Calculated properties

Crystal & Symmetry & experimental value & Theory & Mean atomic volume [Å3/atom] \\
\hline
NaNbBr2Cl6 & P-1 & - & r²SCAN+rVV10 & 28.4 \\
rubidium dimolybdate (Rb2Mo2O7) & P21/c & Rb2Mo2O7 (Ama2): volume 17.76 Å³/atom (293 K, diffraction) & r²SCAN+rVV10 & 15.1 \\
Ba6CdSn3Nb2O18 & I4/m & - & DFT-r2SCAN & 14.4 \\
TlYP2Se6 & P21 & - & r²SCAN+rVV10 & 25.9 \\
Ra2BiF7 & Cm & - & DFT-r2SCAN & 18.5 \\
SrAu2Si2 & I4/mmm & volume 19.36 Å³/atom (diffraction) & DFT-r2SCAN & 19.9 \\
arsenious oxide (As2O3) & Cc & As2O3 (P21/c): volume 15.41 Å³/atom (diffraction) & r²SCAN+rVV10 & 15.9 \\
LiBa2AuO4 & P4/mmm & - & DFT-r2SCAN & 16.0 \\